{"formula": "γ-MoC", "case": "uniaxial [0001] strain of +1%, laterally clamped", "xc": "PBE", "density of states within about 0.2 eV of the Fermi level [states/eV per atom]": 0.219, "mean Fermi velocity [10⁵ m/s]": 5.372, "energy relative to the unstrained cell [meV/atom]": 2.650, "uniaxial stress, positive in tension [GPa]": 8.362}
{"formula": "Bi1 P1", "sg": "R3m, rhombohedral", "xc": "PBE+D3(BJ)", "volume [Å³/atom]": 25}
{"formula": "TaSi3C4", "sg": "P3m1", "xc": "LDA", "volume [Å³/atom]": 11}
{"formula": "Pd1 Se2", "sg": "Pa-3, cubic", "xc": "MACE-MPA-0 (machine-learned potential)", "volume [Å³/atom]": 20, "experimental value": "Pd1 Se2 (Pbca): volume 21.20 Å³/atom (diffraction)"}
{"formula": "Ge3 N8 Si3", "sg": "Pm, monoclinic", "xc": "PBEsol", "shortest distance from Ge to its first shell of neighbours [Å]": 1.810, "longest distance from Ge to its first shell of neighbours [Å]": 1.869}
{"formula": "BiSbS3", "case": "sheet", "xc": "LDA", "remark": "doubtful", "electron affinity [eV]": 5.3}
{"formula": "beta-Mg3As2", "sg": "P-3m1", "xc": "PBEsol", "remark": "without LO-TO splitting", "highest zone-center phonon frequency [cm-1]": 284}
{"formula": "Nb5C2N3", "sg": "R-3m", "case": "+2% biaxial strain in the (10-10) plane", "xc": "PBE", "volume [Å³/atom]": 11}